Crystal, Space group, experiment, Method, Remark, Calculated bandgap energy [eV]
Ce5Ta2O12, C2/m, -, r2SCAN+U, -, 0.69
BaGa4O7, P63/m, -, GW (G0W0 from r2SCAN), -, 5.62
C10H9IO2S, P-1, -, r2SCAN+rVV10, -, 3.55
ZrPdAu4, C2/m, -, HSE06, -, 0.00
wolframite-type NiMoO4, P2/c, "band gap = 1.7 eV (polycrystal, 295 K, optical reflectance edge)", HSE06, -, 3.28
K2Ni(H2P2O7)2·2H2O, P-1, -, HSE06, -, 6.27
BaMn(CO3)F2, P63/m, -, HSE06, -, 5.70
KHoS2, R-3m, -, HSE06, 4f levels left out, 3.23
LiMg2NpO6, R3, -, HSE06, -, 3.05
Ti3Pd4Sb4, Pm, -, HSE06, -, 0.00
BaZr2As2O, P4/mmm, -, r²SCAN, -, 0.00
MgSb2H4F16, P-1, -, r2SCAN+rVV10, -, 6.00